* hexagonal NbWTe4 [P-6m2], +2% equibiaxial strain in (0001): rev-vdW-DF2 calculated bandgap 0.00 eV
* tetragonal CsLaIrO4 [I4mm], at the lattice parameters of RbLaIrO4: PBE calculated bandgap 0.00 eV
* orthorhombic MgZn3O4 [Amm2], -2% uniaxial strain parallel to [010]: WC V/N 12.2 Å3/atom
* hexagonal Ti5Ge3 [P63/mcm], -2% equibiaxial strain in (11-20): PBEsol (remark: doubtful: the average over energy may be far from the value at the Fermi level itself, and can even change the other way) density of states within about 0.4 eV of the Fermi energy 0.691 states/eV per atom
* trigonal W2SSe3 [P3m1]: SevenNet-l3i5+D3(BJ) (machine-learned potential) V/N 19.3 Å3/atom
* tetragonal Zn4S2TeSe [P-4m2]: PET-OMat-S (machine-learned potential) B0 57 GPa
* hexagonal ZrMoSi [P-62m], at a pressure of 3 GPa: PBEsol length of lattice vector a 6.984 Å, unit-cell parameter c 3.451 Å, calculated density 7.356 g cm⁻³, average nearest-neighbor distance ⟨dNN⟩ 2.607 Å
* tetragonal Na4BaS2I2 [P4/mmm]: GW (G₀W₀@PBE) calculated bandgap 3.63 eV
* tetragonal K2ZnSiSe4 [I-4]: PET-MAD-S 1.6 (machine-learned potential) B0 28 GPa
* rhombohedral MnCu [R-3m]: LDA (VWN) (remark: doubtful) density of states within about 0.2 eV of the Fermi energy 1.212 states/eV per atom, Fermi velocity averaged over the Fermi surface 3.286 10⁵ m/s
* orthorhombic nickel monosilicide [Pnma], -0.5% uniaxial strain parallel to [010]: PBE V/N 12.2 Å3/atom; vs measured: unstrained NiSi (Pnma): volume 12.10 Å³/atom (diffraction)
* SiGe [P3m1], at 3 GPa: PET-OMAD-S (machine-learned potential) (remark: without LO-TO splitting) highest Γ-point phonon frequency 494 1/cm; vs measured: Si0.5Ge0.5 (diamond-type random alloy, Fd-3m): highest zone-centre phonon 490 cm⁻¹ (film, 300 K, Raman scattering)